First-principles data

| Crystal | Symmetry | System | Theory | Result | measured |
|---|---|---|---|---|---|
| Ta₅VN₆ | Cm | - | PBEsol | density 13.23 g/cm³; mean distance to the nearest neighbour 2.056 Å; lattice constant a 10.28 Å; lattice constant b 5.707 Å; lattice constant c 5.141 Å; β of the conventional cell 120.0 ° | - |
| Zr₉Fe₆CoIn₁₄ | Fm-3m | - | PBE | volume 19.9 Å³/atom | - |
| Mo₃WS₈ | Pmm2 | - | HSE06@PBE | calculated band gap 1.26 eV | - |
| BaZrO2Cl2 | P4mm | at 4 GPa | PBEsol | mean electron effective mass 0.68 m_e | - |
| Zn2SSe | P-4m2 | - | GW (G0W0@PBE) | calculated band gap 2.53 eV | - |
| Ba₂Zr₆BCl₁₇ | I4/m | P = 1.5 GPa | PBEsol | volume 23.5 Å³/atom | Ba2Zr6BCl17 (I4/m) at ambient pressure: volume = 25.01 Å³/atom (diffraction) |
| B1 ScN | - | - | B3LYP | calculated smallest direct gap 2.423 eV | smallest direct gap = 2.1 eV (rock-salt) |
| Cd₃HgZn₂Se₆ | P3m1 | under biaxial strain of +0.75% in the (0001) plane | Stillinger-Weber (force field) | volume 26.2 Å³/atom | - |